Relaxed structures from a DFT study of Cd on Ce's site in CeO2 (Fm-3m)

They can include metastable forms and reference structures, such as a clean host or a free molecule. Learned potentials proposed many of the starting structures, and made any amorphous part.

A periodic cell (CdCe19O40, charge -1, net moment 1 μB), relaxed in HSE06:
60
Lattice="-2.7188 5.4377 8.1565 8.1565 5.4377 2.7188 -8.1565 5.4377 -2.7188" pbc="T T T"
O -6.725 6.88 -1.272
Cd -0.055 0.064 0.038
Ce -2.694 2.699 0.018
Ce 0.008 5.438 0.006
Ce -5.443 5.466 -0.029
Ce -2.702 8.176 0.001
O -4.083 6.806 1.346
O -1.361 6.785 1.334
O 1.386 9.501 1.28
O -4.077 4.087 1.355
O -1.354 4.093 1.397
O 1.354 4.104 1.357
O 4.074 4.069 1.361
O -6.805 6.806 1.406
O 1.358 6.8 1.374
O 4.066 6.774 1.388
O -4.104 9.521 1.36
O -1.435 9.455 1.433
Ce -0.001 2.708 2.729
Ce -2.723 5.438 2.714
Ce 2.713 5.427 2.727
Ce -5.444 8.162 2.723
Ce -0.029 8.188 2.68
Ce -2.702 10.873 2.707
O -1.359 6.803 4.039
O 1.359 9.534 4.021
O 1.36 4.096 4.072
O -4.063 6.781 4.052
O 1.349 6.823 4.083
O 4.06 6.797 4.086
O 6.753 6.849 4.131
O -9.481 9.482 4.078
O -6.814 9.513 4.07
O -4.09 9.503 4.091
O -1.355 9.518 4.111
O -4.081 12.232 4.078
O -1.366 12.221 4.094
O -1.358 4.074 4.157
Ce 0.028 5.523 5.419
Ce 2.719 8.175 5.417
Ce -5.438 10.86 5.441
Ce -0.004 10.878 5.446
Ce -2.791 13.561 5.424
Ce -2.724 8.136 5.46
O -1.299 6.826 6.743
O -4.137 6.853 6.736
O 1.387 6.799 6.788
O -6.775 9.501 6.798
O -4.062 9.524 6.821
O -1.361 9.525 6.816
O 1.357 9.513 6.771
O 4.073 9.508 6.771
O -6.774 12.216 6.778
O -4.075 12.208 6.785
O -1.347 12.247 6.802
O 1.383 12.228 6.83
Ce -0.014 8.141 8.165
Ce 2.744 10.871 8.172
Ce 0.036 13.559 8.213
O 4.06 9.455 9.466

A periodic cell (CdCe19O40, charge +4), relaxed in HSE06 with forces of up to 0.10 eV/Å left:
60
Lattice="-2.7188 5.4377 8.1565 8.1565 5.4377 2.7188 -8.1565 5.4377 -2.7188" pbc="T T T"
O -4.277 6.816 -1.343
Ce -2.668 2.772 -0.098
Ce 0.011 5.47 0.018
Ce -2.801 8.094 0.004
Ce -5.359 5.377 0.098
O 0.479 1.213 0.955
O -0.915 1.441 1.164
O -6.786 6.809 1.183
O -4.056 6.76 1.335
O 1.358 6.776 1.345
O 1.426 4.042 1.383
O -4.086 4.085 1.364
O -1.351 4.114 1.379
O -4.066 9.479 1.362
O -1.367 9.487 1.357
O 1.409 9.491 1.385
O -1.348 6.807 1.487
Ce -2.693 5.437 2.74
Ce 2.794 5.466 2.694
Ce -5.411 8.155 2.691
Ce -0.006 2.884 2.8
Ce 0.02 8.078 2.832
Ce -2.756 10.844 2.75
O -4.024 6.811 3.977
O -9.474 9.537 4.043
O -1.381 9.528 4.029
O -1.414 12.261 3.988
O -1.307 4.093 4.097
O 1.388 4.119 4.105
O 1.492 6.791 4.066
O 4.328 6.791 4.068
O -6.777 9.525 4.082
O -4.084 9.529 4.087
O 1.362 9.49 4.088
O -4.141 12.217 4.087
O -1.261 6.827 4.366
Ce 0.14 5.418 5.415
Ce -2.808 8.245 5.43
Ce 2.765 8.184 5.439
Ce -0.018 10.877 5.38
Ce -2.733 13.529 5.354
Ce -5.491 10.902 5.453
O -4.257 7.027 6.561
O -1.296 9.524 6.737
O -1.374 12.244 6.749
O 1.375 12.266 6.723
O 1.241 6.849 6.78
O -6.758 9.511 6.805
O 4.125 9.493 6.804
O -4.047 9.633 6.802
O 1.421 9.585 6.765
O -4.166 12.285 6.833
O -1.777 6.97 7.82
Ce 0.137 8.372 8.126
Ce 2.774 10.979 8.107
Ce 0.074 13.52 8.133
Cd -2.691 15.336 8.15
O 4.097 9.539 9.486
O 1.444 9.552 9.503
O 1.31 12.246 9.482

A periodic cell (CdCe19O40, charge +4), relaxed in DD-RSH-CAM with forces of up to 0.10 eV/Å left:
60
Lattice="-2.7188 5.4377 8.1565 8.1565 5.4377 2.7188 -8.1565 5.4377 -2.7188" pbc="T T T"
O -4.04 4.077 -1.333
O -4.273 6.83 -1.325
Ce -2.609 2.713 -0.015
Ce 0.017 5.471 0.021
Ce -2.816 8.072 0.028
Cd -0.004 9.836 0.03
Ce -5.322 5.337 0.13
O 0.82 1.27 0.559
O -6.798 6.786 1.11
O -4.062 9.484 1.347
O 1.426 4.003 1.361
O -4.058 4.078 1.416
O -1.328 4.145 1.35
O -4.055 6.752 1.361
O 1.405 6.774 1.379
O -1.393 9.461 1.377
O 1.386 9.496 1.415
O -1.334 6.809 1.479
Ce 2.773 5.467 2.705
Ce -5.421 8.181 2.676
Ce -2.72 10.958 2.681
Ce -0.081 2.809 2.752
Ce -2.678 5.45 2.761
Ce 0.011 8.073 2.858
O -4.044 6.858 4.006
O -1.367 9.554 4.008
O -1.312 4.065 4.069
O 1.379 4.108 4.104
O 1.417 6.773 4.085
O 4.12 6.79 4.052
O -9.485 9.538 4.071
O -6.779 9.522 4.083
O 1.38 9.475 4.119
O -4.106 9.573 4.062
O -1.401 12.249 4.111
O -4.131 12.261 4.075
O 6.81 6.93 4.161
O -1.295 6.82 4.328
Ce -2.822 8.338 5.343
Ce 0.147 5.389 5.378
Ce 2.755 8.177 5.447
Ce -0.012 10.895 5.383
Ce -2.742 13.521 5.379
Ce -5.494 10.886 5.475
O -4.084 6.998 6.659
O -1.278 9.499 6.738
O 1.385 12.271 6.709
O 1.192 6.849 6.799
O 4.138 9.54 6.843
O -4.045 9.637 6.779
O 1.451 9.604 6.799
O -1.366 12.242 6.808
O -4.164 12.278 6.831
O -1.845 6.817 7.505
Ce 0.216 8.449 8.132
Ce 2.83 11.011 8.117
Ce 0.109 13.509 8.153
O 4.076 9.509 9.519
O 1.46 9.558 9.499
O 1.4 12.238 9.459

A periodic cell (CdCe19O40, charge +4, net moment 2 μB), relaxed in DD-RSH-CAM:
60
Lattice="-2.7188 5.4377 8.1565 8.1565 5.4377 2.7188 -8.1565 5.4377 -2.7188" pbc="T T T"
O -4.245 6.833 -1.359
O -4.104 4.085 -1.35
Ce -2.621 2.703 -0.007
Ce 0.021 5.409 0.021
Ce -2.748 7.98 -0.026
Ce -5.368 5.296 0.108
Cd -0.57 10.568 0.193
O -6.819 6.8 1.147
O 1.412 3.947 1.352
O -4.062 4.057 1.364
O -1.352 4.098 1.38
O -4.061 6.718 1.374
O 1.441 6.75 1.368
O -1.277 6.768 1.412
O -4.052 9.484 1.373
O 1.211 9.51 1.383
O -1.859 9.359 1.518
Ce 2.786 5.533 2.675
Ce -5.46 8.109 2.735
Ce -0.088 2.808 2.789
Ce -2.67 5.456 2.751
Ce -0.008 8.167 2.764
Ce -2.737 11.004 2.823
O 1.41 6.833 4.023
O -4.056 6.859 4.044
O -9.475 9.519 4.038
O -1.235 4.107 4.106
O 1.491 4.14 4.084
O 4.122 6.795 4.081
O -6.818 9.541 4.063
O 1.384 9.509 4.12
O -4.112 9.559 4.097
O -1.339 9.61 4.083
O -4.158 12.279 4.117
O -1.413 12.292 4.15
O 6.874 6.843 4.185
O -1.315 6.849 4.271
Ce 0.221 5.449 5.29
Ce 2.764 8.194 5.431
Ce -2.811 8.305 5.351
Ce -5.523 10.859 5.45
Ce -0.024 10.922 5.404
Ce -2.812 13.557 5.474
O -4.006 6.853 6.735
O 1.366 12.299 6.723
O 1.254 6.883 6.753
O -1.282 9.428 6.773
O -4.077 9.529 6.8
O 1.488 9.64 6.805
O 4.179 9.563 6.786
O -4.156 12.151 6.821
O -1.382 12.216 6.836
O -1.413 6.612 7.239
Ce 0.292 8.504 8.149
Ce 2.872 10.968 8.163
Ce 0.012 13.559 8.209
O -1.389 6.57 8.428
O 4.049 9.365 9.468
O 1.444 9.618 9.534
O 1.428 12.281 9.492

A periodic cell (CdCe19O40, charge +3, net moment 1 μB), relaxed in DD-RSH-CAM with forces of up to 0.37 eV/Å left:
60
Lattice="-2.7188 5.4377 8.1565 8.1565 5.4377 2.7188 -8.1565 5.4377 -2.7188" pbc="T T T"
O -4.055 4.076 -1.323
O -4.163 6.813 -1.299
Ce -2.662 2.7 -0.019
Ce 0.035 5.423 0.018
Cd -0.418 10.675 0.007
Ce -5.277 5.375 0.122
Ce -2.735 8.055 0.134
O -6.8 6.771 1.068
O -4.135 9.519 1.348
O 1.496 3.998 1.392
O -4.028 4.087 1.395
O -1.309 4.052 1.357
O -4.075 6.771 1.416
O 1.337 6.801 1.37
O -1.368 6.711 1.494
O -1.459 9.346 1.461
O 1.372 9.528 1.452
Ce 2.729 5.487 2.731
Ce -5.45 8.205 2.678
Ce -2.721 10.895 2.707
Ce -0.1 2.764 2.763
Ce -2.704 5.406 2.796
Ce -0.082 8.079 2.805
O -4.067 6.854 4.036
O 1.4 9.439 4.029
O -1.325 4.071 4.093
O 1.321 4.07 4.131
O 1.375 6.718 4.093
O 4.095 6.811 4.053
O -4.124 9.528 4.086
O -6.852 9.563 4.107
O -1.379 9.556 4.088
O -4.088 12.233 4.098
O -1.378 12.264 4.128
O 6.809 6.81 4.169
O -9.674 9.453 4.159
O -1.34 6.815 4.313
Ce 0.082 5.363 5.418
Ce 2.758 8.134 5.437
Ce -2.827 8.277 5.399
Ce -0.026 10.877 5.379
Ce -5.472 10.904 5.476
Ce -2.726 13.537 5.458
O -4.09 6.891 6.715
O 1.414 9.628 6.747
O 1.355 12.316 6.664
O 1.365 6.873 6.803
O -1.314 9.495 6.784
O 4.128 9.536 6.806
O -4.066 9.57 6.795
O -1.331 12.185 6.804
O -4.077 12.237 6.879
O -1.275 6.821 7.198
Ce 0.253 8.393 8.138
Ce 2.746 11.047 8.05
Ce -0.024 13.564 8.113
O -1.384 6.64 8.48
O 1.329 12.242 9.44
O 3.804 9.464 9.452
O 1.572 9.552 9.493

A periodic cell (CdCe19O40, charge +2), relaxed in DD-RSH-CAM with forces of up to 0.13 eV/Å left:
60
Lattice="-2.7188 5.4377 8.1565 8.1565 5.4377 2.7188 -8.1565 5.4377 -2.7188" pbc="T T T"
O -4.237 6.845 -1.348
Ce -2.619 2.686 -0.035
Ce 0.008 5.451 0.022
Cd -0.29 10.421 0.02
Ce -5.362 5.287 0.077
Ce -2.761 8.103 0.051
O 1.195 1.31 0.587
O -6.812 6.784 1.075
O -1.365 4.077 1.332
O 1.405 6.784 1.347
O -4.156 9.501 1.345
O -4.071 4.048 1.359
O 1.397 4.01 1.381
O 4.119 4.178 1.384
O -4.053 6.753 1.381
O -1.306 6.742 1.475
O -1.524 9.354 1.47
O 1.396 9.497 1.462
Ce -2.701 5.443 2.746
Ce 2.752 5.484 2.72
Ce -5.445 8.166 2.674
Ce -2.714 10.872 2.695
Ce -0.113 2.784 2.759
Ce 0.031 8.153 2.761
O -1.341 4.08 4.035
O -4.084 6.854 4.045
O -9.441 9.519 4.018
O 1.322 4.089 4.115
O 1.427 6.788 4.055
O 4.153 6.784 4.067
O 6.9 6.817 4.113
O -6.741 9.56 4.096
O -4.06 9.55 4.05
O -1.342 9.57 4.066
O -4.165 12.265 4.114
O -1.405 12.259 4.105
O 1.375 9.495 4.159
O -1.331 6.819 4.343
Ce -2.795 8.292 5.343
Ce 0.086 5.347 5.402
Ce 2.758 8.149 5.441
Ce -0.017 10.924 5.39
Ce -5.486 10.902 5.467
Ce -2.756 13.595 5.464
O -3.956 6.863 6.736
O 1.323 12.307 6.655
O 1.2 6.876 6.782
O -6.758 9.534 6.802
O -4.058 9.548 6.763
O -1.281 9.473 6.77
O 1.474 9.626 6.828
O 4.144 9.556 6.758
O -1.406 12.225 6.81
O -4.15 12.193 6.88
O -1.511 6.758 7.512
Ce 2.832 10.953 8.146
Ce -0.008 13.627 8.135
Ce 0.25 8.468 8.158
O 3.966 9.387 9.39
O 1.444 12.281 9.458

A periodic cell (CdCe19O40, charge +2, net moment 2 μB), relaxed in DD-RSH-CAM with forces of up to 0.38 eV/Å left:
60
Lattice="-2.7188 5.4377 8.1565 8.1565 5.4377 2.7188 -8.1565 5.4377 -2.7188" pbc="T T T"
O -4.224 6.862 -1.348
Ce -2.628 2.672 -0.038
Ce 0.008 5.441 0.022
Cd -0.327 10.399 0.039
Ce -5.357 5.284 0.083
Ce -2.759 8.087 0.06
O 1.209 1.303 0.558
O -6.816 6.778 1.07
O -1.358 4.066 1.33
O -4.161 9.5 1.343
O -4.068 4.047 1.357
O 1.41 3.968 1.369
O 4.143 4.202 1.391
O -4.055 6.749 1.378
O 1.397 6.774 1.35
O -1.306 6.727 1.478
O -1.536 9.332 1.485
O 1.38 9.514 1.462
Ce -2.702 5.437 2.743
Ce 2.745 5.484 2.724
Ce -5.445 8.173 2.669
Ce -2.713 10.886 2.694
Ce -0.129 2.773 2.76
Ce 0.03 8.148 2.769
O -1.34 4.077 4.033
O -4.075 6.864 4.03
O -9.45 9.534 4.024
O 1.317 4.087 4.109
O 1.418 6.783 4.055
O 4.128 6.785 4.067
O 6.854 6.796 4.13
O -6.745 9.572 4.091
O -4.068 9.553 4.056
O -1.341 9.577 4.068
O -4.154 12.27 4.112
O -1.398 12.261 4.116
O 1.378 9.49 4.158
O -1.337 6.817 4.351
Ce -2.801 8.3 5.333
Ce 0.09 5.346 5.393
Ce 2.761 8.15 5.438
Ce -0.016 10.925 5.388
Ce -5.476 10.908 5.467
Ce -2.754 13.599 5.468
O -3.995 6.862 6.715
O 1.324 12.323 6.653
O 1.219 6.894 6.779
O -1.264 9.437 6.772
O -6.763 9.545 6.796
O -4.052 9.549 6.766
O 4.15 9.562 6.762
O 1.492 9.652 6.82
O -1.401 12.214 6.814
O -4.145 12.189 6.884
O -1.503 6.751 7.512
Ce 2.85 10.988 8.15
Ce -0.009 13.627 8.136
Ce 0.317 8.505 8.157
O 3.966 9.379 9.392
O 1.422 12.29 9.465

A periodic cell (CdCe19O40, charge +1, net moment 1 μB), relaxed in DD-RSH-CAM with forces of up to 0.14 eV/Å left:
60
Lattice="-2.7188 5.4377 8.1565 8.1565 5.4377 2.7188 -8.1565 5.4377 -2.7188" pbc="T T T"
O -4.214 6.837 -1.327
Ce -2.651 2.674 -0.025
Ce 0.006 5.437 0.023
Cd -0.293 10.523 0.046
Ce -5.363 5.284 0.082
Ce -2.752 8.116 0.06
O -6.803 6.784 1.04
O -1.374 4.083 1.34
O 1.381 3.962 1.395
O -4.077 4.054 1.367
O 4.105 4.161 1.399
O -4.062 6.758 1.396
O 1.364 6.753 1.372
O -4.154 9.5 1.364
O -1.332 6.753 1.465
O -1.506 9.372 1.473
O 1.411 9.472 1.488
Ce 2.728 5.473 2.73
Ce -5.446 8.159 2.684
Ce -2.708 10.885 2.717
Ce -0.132 2.768 2.761
Ce -2.712 5.451 2.752
Ce 0.013 8.149 2.773
O -1.35 4.078 4.043
O -9.443 9.5 4.014
O 1.313 4.081 4.134
O -4.082 6.846 4.055
O 1.393 6.779 4.073
O 4.109 6.779 4.072
O -6.761 9.548 4.104
O -4.082 9.527 4.077
O -1.362 9.553 4.087
O -4.093 12.249 4.113
O 6.819 6.825 4.175
O 1.365 9.492 4.181
O -1.374 12.252 4.151
O -1.349 6.807 4.297
Ce 0.071 5.344 5.422
Ce -2.814 8.259 5.373
Ce -0.028 10.903 5.421
Ce 2.753 8.134 5.463
Ce -5.469 10.903 5.466
Ce -2.746 13.605 5.495
O -4.075 6.866 6.729
O 1.329 12.287 6.66
O 1.354 6.849 6.797
O -6.748 9.529 6.807
O -4.048 9.537 6.782
O -1.296 9.547 6.787
O 1.446 9.592 6.845
O 4.125 9.552 6.781
O -1.405 12.246 6.846
O -4.144 12.196 6.876
O -1.292 6.875 7.109
Ce 0.213 8.404 8.171
Ce 2.799 10.944 8.168
Ce -0.031 13.626 8.153
O -1.474 6.679 8.373
O 3.975 9.403 9.434
O 1.369 12.266 9.478

A periodic cell (CdCe19O40), relaxed in DD-RSH-CAM with forces of up to 0.13 eV/Å left:
60
Lattice="-2.7188 5.4377 8.1565 8.1565 5.4377 2.7188 -8.1565 5.4377 -2.7188" pbc="T T T"
O -4.188 6.815 -1.3
Ce -2.66 2.679 -0.011
Ce 0.004 5.447 0.03
Cd -0.225 10.622 0.043
Ce -5.362 5.299 0.066
Ce -2.741 8.14 0.054
O -6.8 6.783 0.989
O -1.38 4.101 1.347
O 1.367 3.974 1.419
O -4.085 4.065 1.366
O 4.085 4.125 1.402
O 1.351 6.742 1.394
O -4.065 6.783 1.427
O -1.343 6.776 1.431
O -4.124 9.519 1.374
O -1.467 9.411 1.46
O 1.442 9.45 1.498
Ce 2.717 5.455 2.736
Ce -5.424 8.187 2.713
Ce -2.698 10.887 2.731
Ce -0.119 2.78 2.766
Ce -2.709 5.467 2.755
Ce 0.006 8.149 2.768
O -9.441 9.485 4.016
O -1.351 4.087 4.053
O -4.078 6.825 4.094
O 1.381 6.789 4.095
O 4.093 6.791 4.066
O -6.773 9.548 4.127
O -4.091 9.52 4.084
O -1.364 9.545 4.101
O -4.049 12.245 4.103
O 1.337 4.079 4.155
O -1.357 6.809 4.194
O 6.781 6.851 4.216
O 1.36 9.502 4.185
O -1.347 12.254 4.185
Ce -2.784 8.213 5.436
Ce -0.028 10.891 5.438
Ce 0.048 5.382 5.47
Ce 2.754 8.142 5.467
Ce -5.444 10.894 5.467
Ce -2.729 13.611 5.501
O 1.339 12.281 6.64
O 1.425 6.829 6.824
O -4.12 6.87 6.756
O -1.267 6.907 6.811
O -6.726 9.513 6.816
O -4.03 9.534 6.794
O 4.118 9.541 6.789
O -1.306 9.6 6.813
O 1.425 9.569 6.847
O -4.13 12.212 6.855
O -1.397 12.267 6.875
Ce 0.15 8.317 8.147
O -1.433 6.723 8.219
Ce 2.772 10.914 8.182
Ce -0.032 13.629 8.165
O 3.987 9.434 9.453
O 1.344 12.243 9.468

A periodic cell (CdCe19O40, charge -1, net moment 1 μB), relaxed in DD-RSH-CAM:
60
Lattice="-2.7188 5.4377 8.1565 8.1565 5.4377 2.7188 -8.1565 5.4377 -2.7188" pbc="T T T"
O -4.06 4.093 -1.35
O -6.729 6.843 -1.293
Ce -5.446 5.445 -0.018
Ce -2.695 8.179 0.009
Ce -2.754 2.761 0.08
Cd 0.075 10.786 0.066
O -1.343 6.782 1.336
O 1.374 6.772 1.349
O -4.102 9.534 1.337
O -4.076 4.081 1.366
O -1.375 4.104 1.357
O 1.335 4.081 1.352
O 4.046 4.063 1.352
O -6.789 6.797 1.376
O -4.064 6.815 1.378
O -1.426 9.442 1.435
O 1.43 9.444 1.417
Ce 0.006 2.703 2.693
Ce 2.707 5.432 2.714
Ce -2.715 5.46 2.726
Ce -5.425 8.16 2.729
Ce 0.021 8.168 2.688
Ce -2.7 10.88 2.684
O -1.358 6.812 4.043
O -9.418 9.43 4.006
O -4.03 9.527 4.047
O -1.381 4.099 4.057
O 1.347 4.072 4.08
O -4.085 6.806 4.105
O 1.359 6.792 4.075
O 4.05 6.807 4.082
O 6.742 6.856 4.071
O -6.739 9.508 4.092
O -1.324 9.535 4.1
O 1.37 9.519 4.096
O -4.081 12.238 4.076
O -1.346 12.246 4.068
Ce 2.704 8.134 5.441
Ce -2.623 8.197 5.398
Ce -5.415 10.873 5.439
Ce 0.014 10.895 5.434
Ce -2.701 13.617 5.45
Ce -0.021 5.419 5.45
O -1.367 6.835 6.738
O -4.128 6.854 6.739
O 1.347 6.777 6.799
O -4.068 9.501 6.779
O -1.344 9.524 6.797
O 1.362 9.492 6.798
O 4.064 9.513 6.779
O -6.769 12.224 6.791
O -4.059 12.247 6.794
O -1.359 12.211 6.794
O 1.354 12.215 6.788
Ce 2.681 10.781 8.128
Ce -2.717 10.878 8.144
Ce -0.036 8.108 8.17
Ce 0.012 13.598 8.158
O 4.035 9.526 9.47
O 1.391 12.234 9.515

A periodic cell (CdCe19O40, charge -2), relaxed in DD-RSH-CAM with forces of up to 0.11 eV/Å left:
60
Lattice="-2.7188 5.4377 8.1565 8.1565 5.4377 2.7188 -8.1565 5.4377 -2.7188" pbc="T T T"
O -6.73 6.857 -1.295
Cd 0.002 0.002 0.002
Ce -2.702 2.697 -0.004
Ce -5.446 5.439 -0.021
Ce 0.001 5.439 0.001
Ce -2.702 8.18 -0.005
O -1.361 4.092 1.343
O -1.36 6.788 1.343
O -4.08 4.071 1.352
O 1.344 4.089 1.362
O 4.052 4.087 1.378
O -6.795 6.79 1.383
O -4.08 6.805 1.353
O 1.343 6.786 1.363
O 4.053 6.792 1.377
O -4.101 9.524 1.36
O -1.424 9.457 1.427
O 1.429 9.455 1.427
Ce -0.004 2.697 2.704
Ce -2.722 5.439 2.701
Ce 2.701 5.438 2.723
Ce -5.437 8.157 2.72
Ce -0.004 8.18 2.703
Ce -2.696 10.876 2.71
O -9.45 9.457 4.013
O -1.376 4.085 4.052
O 1.353 4.072 4.082
O -4.078 6.791 4.055
O -1.376 6.791 4.052
O 1.353 6.805 4.082
O 4.054 6.789 4.079
O 6.732 6.86 4.148
O -6.772 9.524 4.079
O -4.07 9.51 4.076
O -1.341 9.523 4.105
O 1.36 9.525 4.104
O -4.069 12.244 4.076
O -1.34 12.228 4.106
Ce -0.021 5.438 5.447
Ce 2.72 8.158 5.438
Ce -5.417 10.876 5.434
Ce -2.713 8.135 5.454
Ce 0.005 10.876 5.458
Ce -2.713 13.618 5.454
O -4.144 6.857 6.734
O -1.291 6.86 6.729
O 1.385 6.789 6.798
O -6.769 9.524 6.78
O -4.06 9.527 6.796
O -1.357 9.529 6.815
O 1.363 9.509 6.806
O 4.079 9.525 6.773
O -6.77 12.23 6.78
O -4.061 12.223 6.796
O -1.356 12.225 6.815
O 1.363 12.243 6.805
Ce -0.015 8.135 8.162
Ce 2.729 10.876 8.179
Ce -0.015 13.617 8.162
O 4.011 9.454 9.449

A periodic cell (CdCe19O40, charge -1, net moment 1 μB), relaxed in DD-RSH-CAM:
60
Lattice="-2.7188 5.4377 8.1565 8.1565 5.4377 2.7188 -8.1565 5.4377 -2.7188" pbc="T T T"
O -6.729 6.887 -1.263
Ce -2.69 2.701 0.02
Ce 0.008 5.435 0.004
Ce -5.453 5.462 -0.029
Ce -2.701 8.17 -0.001
Cd -0.069 0.082 0.067
O -4.084 6.799 1.345
O -1.356 6.792 1.327
O 1.398 9.49 1.302
O -4.074 4.08 1.359
O -1.353 4.097 1.388
O 1.36 4.107 1.355
O 4.083 4.072 1.364
O -6.812 6.807 1.413
O 1.36 6.798 1.375
O 4.063 6.779 1.389
O -4.104 9.517 1.358
O -1.443 9.458 1.437
Ce -0.003 2.716 2.732
Ce -2.719 5.445 2.707
Ce 2.718 5.421 2.726
Ce -5.447 8.155 2.727
Ce -0.021 8.202 2.674
Ce -2.705 10.872 2.71
O -1.353 6.809 4.034
O -9.461 9.459 4.041
O 1.361 9.532 4.035
O -1.36 4.078 4.137
O 1.366 4.099 4.07
O -4.058 6.781 4.054
O 1.35 6.819 4.085
O 4.056 6.794 4.085
O 6.736 6.864 4.146
O -6.816 9.51 4.067
O -4.094 9.503 4.09
O -1.352 9.527 4.111
O -4.082 12.237 4.079
O -1.368 12.221 4.093
Ce 0.031 5.535 5.403
Ce 2.718 8.176 5.417
Ce -5.444 10.856 5.44
Ce -2.801 13.555 5.408
Ce -2.723 8.136 5.461
Ce -0.006 10.879 5.453
O -1.298 6.817 6.738
O -4.145 6.859 6.731
O 1.385 6.798 6.787
O -6.774 9.501 6.798
O -4.062 9.524 6.818
O -1.362 9.517 6.817
O 1.356 9.511 6.773
O 4.072 9.509 6.77
O -6.781 12.213 6.772
O -4.079 12.207 6.777
O -1.349 12.24 6.804
O 1.385 12.227 6.84
Ce -0.018 8.137 8.166
Ce 2.75 10.873 8.174
Ce 0.037 13.556 8.234
O 4.073 9.45 9.465

A periodic cell (CdCe19O40, charge +4, net moment 4 μB), relaxed in HSE06 with forces of up to 0.29 eV/Å left:
60
Lattice="-2.7188 5.4377 8.1565 8.1565 5.4377 2.7188 -8.1565 5.4377 -2.7188" pbc="T T T"
O -4.113 4.08 -1.354
O -4.254 6.829 -1.362
Ce -2.634 2.7 0
Ce 0.026 5.411 0.022
Ce -2.766 7.977 -0.034
Ce -5.38 5.306 0.081
Cd -0.561 10.551 0.202
O -6.818 6.789 1.136
O 1.424 3.956 1.358
O -4.054 4.053 1.36
O -1.338 4.085 1.388
O -4.067 6.716 1.367
O -1.284 6.756 1.416
O 1.435 6.76 1.373
O -4.033 9.477 1.372
O 1.193 9.528 1.355
O -1.862 9.341 1.532
Ce 2.789 5.508 2.686
Ce -5.442 8.127 2.722
Ce -0.071 2.799 2.784
Ce -2.672 5.451 2.752
Ce -0.001 8.15 2.769
Ce -2.752 11.001 2.829
O 1.422 6.813 4.033
O -4.047 6.868 4.042
O -1.246 4.118 4.123
O 1.473 4.12 4.084
O 4.13 6.792 4.082
O -9.474 9.533 4.05
O -6.808 9.55 4.061
O 1.386 9.499 4.1
O -4.112 9.572 4.098
O -1.34 9.624 4.093
O -4.16 12.287 4.115
O 6.884 6.826 4.187
O -1.411 12.312 4.155
O -1.298 6.867 4.266
Ce 0.195 5.448 5.317
Ce 2.768 8.195 5.422
Ce -2.801 8.298 5.363
Ce -5.512 10.863 5.447
Ce -0.01 10.927 5.404
Ce -2.794 13.572 5.482
O -3.998 6.843 6.738
O 1.367 12.301 6.717
O 1.251 6.89 6.755
O -1.286 9.433 6.78
O -4.076 9.517 6.804
O 1.486 9.645 6.796
O 4.175 9.572 6.788
O -4.161 12.141 6.825
O -1.378 12.219 6.841
O -1.432 6.64 7.228
Ce 0.277 8.495 8.146
Ce 2.862 10.973 8.157
Ce 0.011 13.561 8.188
O -1.413 6.593 8.432
O 4.048 9.358 9.475
O 1.45 9.612 9.527
O 1.428 12.276 9.492

A periodic cell (CdCe19O40, charge +4), relaxed in DD-RSH-CAM with forces of up to 0.13 eV/Å left:
60
Lattice="-2.7188 5.4377 8.1565 8.1565 5.4377 2.7188 -8.1565 5.4377 -2.7188" pbc="T T T"
O -4.031 4.062 -1.337
O -4.263 6.808 -1.343
Ce -2.663 2.765 -0.112
Ce 0.008 5.466 0.019
Ce -2.805 8.09 0.009
Ce -5.352 5.369 0.115
O 0.489 1.223 0.947
O -0.898 1.453 1.155
O -6.782 6.817 1.179
O -4.056 6.767 1.332
O 1.356 6.776 1.347
O 1.429 4.042 1.391
O -4.094 4.1 1.382
O -1.36 4.109 1.365
O -4.079 9.488 1.366
O -1.379 9.476 1.361
O 1.415 9.478 1.393
O -1.347 6.799 1.49
Ce -2.696 5.441 2.738
Ce 2.796 5.468 2.687
Ce -5.415 8.149 2.69
Ce -0.014 2.889 2.8
Ce 0.016 8.079 2.84
Ce -2.775 10.841 2.761
O -4.027 6.812 3.97
O -9.471 9.531 4.039
O -1.372 9.532 4.025
O -1.419 12.259 3.988
O -1.313 4.091 4.084
O 1.377 4.122 4.114
O 1.491 6.788 4.062
O 4.334 6.802 4.062
O -6.767 9.514 4.093
O -4.073 9.53 4.084
O 1.365 9.491 4.091
O -4.143 12.216 4.087
O -1.258 6.833 4.369
Ce 0.155 5.409 5.408
Ce 2.756 8.187 5.446
Ce -2.817 8.252 5.431
Ce -0.024 10.869 5.375
Ce -2.736 13.523 5.35
Ce -5.496 10.904 5.461
O -4.266 7.034 6.551
O -1.298 9.528 6.73
O 1.378 12.253 6.726
O 1.237 6.839 6.778
O 4.116 9.495 6.812
O -4.051 9.644 6.791
O 1.413 9.571 6.761
O -1.371 12.245 6.752
O -4.158 12.29 6.837
O -1.77 7.017 7.826
Ce 0.15 8.376 8.122
Ce 2.78 10.989 8.1
Ce 0.076 13.509 8.133
Cd -2.692 15.353 8.155
O 1.452 9.542 9.498
O 4.097 9.534 9.485
O 1.303 12.231 9.476
